Q: What does r²SCAN give for CuNiF4 (I41md)?
A: The volume per atom is 11.1 Å³ per atom.

Q: What does r2SCAN+rVV10 give for K3BeH5 (Pnma, no. 62)?
A: The calculated band gap Eg is 4.34 eV.

Task: estimate the r2SCANh result for NaCuHf(CN2)3 (P63, no. 173).
Answer: ΔHf -0.45 eV atom⁻¹

Q: What does r²SCAN give for Sn (Ia-3, no. 206)?
A: The spin polarization of the current (negative for minority spin) is 0.0 %.

Q: What does r2SCANh give for KAlS2 (I-4m2, no. 119)?
A: The calculated min. direct gap is 4.01 eV, the calculated density is 2.39 g/cm³ and the E_hull (compound itself excluded from the hull) is 84 meV atom⁻¹.

Q: What does r2SCAN+U+rVV10 give for VO (Cmc21, no. 36)?
A: The ΔHf is -2.10 eV atom⁻¹.
Experiment gives VO (face-centred cubic, Fm-3m) a formation enthalpy of -431.8 kJ/mol (298 K).

Task: estimate the PBE result for TlCu3S2 (P-3m1, no. 164) (spin-restricted).
Answer: volume per atom 24.5 Å³ per atom

Task: estimate the DD-r2SCANH with spin-orbit coupling result for Ba2SrPb2O7 (Cmc21, no. 36).
Answer: Eg^dir − Eg (DD-r2SCANH) 0.00 eV

Task: estimate the r²SCAN result for Ca2Mg3Zn3Ge3 (P-62m, no. 189).
Answer: calculated density 4.19 g/cm³, E_hull (compound itself excluded from the hull) 19 meV atom⁻¹, cohesive energy (E_coh) 2.76 eV atom⁻¹ and density of states at the Fermi level 0.22 per eV per atom

Q: What does LDA give for NbVCo4 (F-43m)?
A: The calculated density is 9.27 g/cm³ and the density of states at the Fermi level is 1.80 per eV per atom.

Task: estimate the r²SCAN result for UIrSi (Pnma, no. 62).
Answer: calculated density 14.00 g/cm³, cohesive energy (E_coh) 6.59 eV atom⁻¹ and density of states at the Fermi level 0.69 per eV per atom

Task: estimate the G0W0@r2SCAN result for α-CsCl (Pm-3m, no. 221) (start: r²SCAN).
Answer: minimum over k of Ec(k) − Ev(k) in r2SCAN-based G0W0 8.40 eV and r2SCAN-based G0W0 direct–fundamental gap difference 0.00 eV
In the lab, it shows a band gap of 8.3 eV.